At the DFT-PBEsol level, orthorhombic indium monosulfide shows a lattice parameter a of 4.365 angstrom, a lattice parameter b of 10.70 angstrom and a cell parameter along the c axis of 3.949 angstrom. Experimentally, InS (Pnnm) has a = 4.451, b = 10.65, c = 3.946 Å (orthorhombic, single crystal, 275 K, single-crystal X-ray diffraction, on the paper's own axes).